Calculated properties

compound & symmetry & system & theory & remark & highest-frequency Γ mode without LO–TO splitting [cm⁻¹] & expt. \\
\hline
HfZr3C3N & #160 & - & PET-OMAD-S (machine-learned potential) & without LO-TO splitting & 660 & - \\
MgHgSeTe & #25 & - & PET-OMat-S (machine-learned potential) & without LO-TO splitting & 258 & - \\
1T-titanium(IV) selenide & - & (0001) biaxial strain, ε = -3.6% & r²SCAN+rVV10 & without LO-TO splitting & 331 & - \\
hcp Ru & P63/mmc & at 8 GPa & PBEsol & without LO-TO splitting & 283 & - \\
Re3V3Pt2 & #187 & - & PET-OMat-S (machine-learned potential) & without LO-TO splitting & 244 & - \\
Ca2SnTiO6 & #38 & - & SevenNet-l3i5 (machine-learned potential) & without LO-TO splitting & 763 & - \\
AuZn & Fd-3m & - & PET-OMat-S (machine-learned potential) & without LO-TO splitting & 130 & - \\
WSeTe & - & sheet, both in-plane lattice constants changed by +3% & r2SCAN & without LO-TO splitting & 272 & - \\
TaWC & #156 & - & PET-OMat-S (machine-learned potential) & without LO-TO splitting & 652 & - \\
Co2RuSi6 & Immm & - & MACE-MPA-0 (machine-learned potential) & doubtful: it relaxed to a cell whose proportions differ from the given one's by over 8%; without LO-TO splitting & 363 & - \\
MgPt2In3 & R3m & - & PET-OMat-S (machine-learned potential) & without LO-TO splitting & 210 & - \\
Al3GaS6 & #146 & uniaxial [0001] strain of +2.25% & PBE & without LO-TO splitting & 374 & - \\
α-NiS & P63/mmc & +3.6% biaxial strain in the (0001) plane & r2SCAN & without LO-TO splitting & 282 & unstrained NiS (R3m): highest zone-centre phonon 370 cm⁻¹ (Raman) \\
indium trifluoride & #164 & cell parameters taken from LuF3 & PBEsol & without LO-TO splitting & 487 & - \\
Na4Cl3Br & #139 & - & PBE & without LO-TO splitting & 182 & - \\
Ti4CN3 & #221 & at 7.5 GPa & r2SCAN & without LO-TO splitting & 640 & - \\
LiAgIn2Se4 & #82 & - & PBE+D3 & without LO-TO splitting & 354 & - \\
MgZn4O5 & #160 & - & rigid-ion Morse (force field) & without LO-TO splitting & 697 & - \\
RuPd & P4/mmm & - & r2SCAN & without LO-TO splitting & 206 & - \\
Ga2AlAsSb2 & #156 & - & PBEsol & without LO-TO splitting & 352 & - \\
hexagonal rhenium diboride & - & uniaxially strained by +2% along [1-100], zero transverse strain & r2SCAN & without LO-TO splitting & 785 & - \\
RuNiGe2 & #123 & - & WC & without LO-TO splitting & 270 & - \\
SbGaPAs & #156 & - & PET-OMat-S (machine-learned potential) & without LO-TO splitting & 355 & - \\
ilmenite-type magnesium metastannate & - & - & rigid-ion Morse (force field) & without LO-TO splitting & 751 & - \\